Simulation summary

r2SCAN run on antifluorite PbMg₂, fixed Mg₂Sn cell finished: calculated band-gap energy = 0.17 eV
PBE run on Pb₂TeO₅ [No. 15] (remark: doubtful: it includes the strain energy of another functional's geometry) finished: E_f = -0.97 eV per atom
PBEsol run on wurtzite CdTe [No. 186], (0001)-plane biaxial strain: -1% finished: CBM effective mass = 0.06 m0; vs lab value: unstrained CdTe (cubic, F-43m): electron mass = 0.096 m_e
LDA run on HfZrSr₂O₆ [No. 127] (remark: doubtful: it includes the strain energy of another functional's geometry) finished: energy per atom referenced to the I4/m atomic arrangement = -0.022 meV atom⁻¹
PBE run on Ba2SrHf3O9 [P4/mmm] (remark: doubtful) finished: harmonic average of the effective mass of holes over crystal directions = 1.253 m0
PBEsol run on Pt2GeSi [Pmn21], at 5 GPa finished: cell volume per atom = 15.2 Å^3/atom
LDA run on hexagonal close-packed La, (0001)-plane biaxial strain: -0.8% finished: density of electronic states g(E) within roughly 0.2 eV on either side of the Fermi level = 1.756 states/eV per atom, mean magnitude of the group velocity on the Fermi surface = 3.884 10⁵ m/s, energy relative to the unstrained structure = 0.679 meV atom⁻¹, average in-plane stress (tensile positive) = -0.435 GPa
PBEsol run on Zr2Mo2C3Si [P63mc] finished: E_f = -0.54 eV per atom
PBE run on Zr₂PbBaO₆ [No. 25], (010)-plane biaxial strain: -3% finished: cell volume per atom = 14.4 Å^3/atom
r2SCAN run on cubic VO, (110)-plane biaxial strain: +3% finished: magnetization M = 0.00 μB per atom
PBE run on Al₂NiCo [No. 6] finished: density of electronic states g(E) within roughly 0.2 eV on either side of the Fermi level = 0.636 states/eV per atom, spin polarization P close to the Fermi level = -13.89 %, max. atomic spin moment ms = 0.518 μ_B
LDA run on WTeMoO₉ [No. 156] finished: calculated direct gap Eg,dir = 1.459 eV
PET-MAD-S 1.6 (machine-learned potential) run on PF₄Br [No. 129] finished: GH = 7.14 GPa, Young's modulus (Voigt–Reuss–Hill average) = 18.22 GPa, stiffness matrix element C11 = 23.62 GPa, stiffness matrix element C12 = 19.16 GPa, stiffness matrix element C13 = 0.99 GPa, stiffness matrix element C33 = 33.10 GPa
SevenNet-0 (machine-learned potential) run on GeBi₂Te₄ [No. 119] finished: E_f = -0.12 eV per atom; vs lab value: GeBi2Te4 (R-3m): formation enthalpy = -149.8 kJ/mol (298 K, EMF)
PBE+U run on TiVO4 [Cmmm], -2.4% biaxial strain in the (100) plane, other dimensions held finished: calculated band-gap energy = 0.00 eV
SevenNet-l3i5 (machine-learned potential) run on Mg2ZnO3 [P-6m2] finished: energy per atom referenced to the P3̄m1 atomic arrangement = 0.577 meV atom⁻¹
PBEsol run on Ba₃NP [No. 221], fixed Sr₃NP cell finished: polycrystalline longitudinal elastic wave velocity vl = 4.631 km s⁻¹, vt (polycrystal) = 2.211 km s⁻¹, ΘD (elastic) = 252.5 K
PBEsol run on ordered Sc₀.₅In₀.₅N [No. 156], (0001)-plane biaxial strain: +0.75% (remark: without LO-TO splitting) finished: highest-frequency Γ mode without LO–TO splitting = 553 cm^-1
SevenNet-l3i5 (machine-learned potential) run on VZrSr₂S₆ [No. 164] finished: E_f = -1.46 eV per atom
PBEsol run on ordered Ga₀.₇₅Al₀.₂₅As [No. 160], uniaxial strain ∥ [11̄00]: +1.5% finished: lattice parameter along the a axis = 4.049 Å, c-axis lattice parameter = 39.15 Å, volumetric mass density = 4.851 g/cm^3, ⟨dNN⟩ = 2.455 Å, minimum first-shell distance around As = 2.451 Å, d_max from As to its first coordination shell = 2.472 Å
HSE06 run on Bi4Sb2Te9, sheet finished: IP = 5.43 eV
PBEsol run on ZrHfS₂Se₂, 2D form, under an in-plane biaxial strain of +0.75% finished: calculated band-gap energy = 0.71 eV
PBE+U run on NiNaAsO₄ [No. 148] finished: lattice parameter along the a axis = 5.028 Å, c-axis lattice parameter = 26.67 Å; vs lab value: a = 4.955, c = 26.47 Å
PBE+D3(BJ) run on TaSe2 [R-3m] finished: cell volume per atom = 21.5 Å^3/atom; vs lab value: TaSe2 (P63/mmc): volume = 21.58 Å³/atom (diffraction)
WC run on ordered PbTe₀.₅S₀.₅ [No. 46], fixed In₂TeS cell (remark: doubtful) finished: density of electronic states g(E) within roughly 0.2 eV on either side of the Fermi level = 0.252 states/eV per atom
Tersoff (force field) run on GeSi₂ [No. 8], at 2 GPa finished: cell volume per atom = 20.4 Å^3/atom
PBE run on Ta₂O₅ [No. 65], (001)-plane biaxial strain: +1.6% finished: energy relative to the unstrained structure = 12.06 meV atom⁻¹, average in-plane stress (tensile positive) = 8.149 GPa
r2SCAN run on Ta₅ZrC₆ [No. 164], uniaxial strain ∥ [112̄0]: +2% finished: lattice parameter along the a axis = 3.187 Å, c-axis lattice parameter = 15.52 Å, volumetric mass density = 12.84 g/cm^3, ⟨dNN⟩ = 2.232 Å, minimum first-shell distance around C = 2.216 Å, d_max from C to its first coordination shell = 2.334 Å
PBEsol run on InCuGdO₄ [No. 107] (remark: doubtful) finished: density of electronic states g(E) within roughly 0.2 eV on either side of the Fermi level = 0.105 states/eV per atom, spin polarization P close to the Fermi level = 4.16 %
PBE run on Sr2TiMnO6 [P4/mmm], +1.5% shear strain between [110] and [001] (remark: not the ground state) finished: max. atomic spin moment ms = 2.588 μ_B
WC run on AlGaAg₂S₄ [No. 82] finished: CBM effective mass = 0.18 m0
PBEsol run on Ga5AlAs6 [P3m1] finished: E_f = -0.33 eV per atom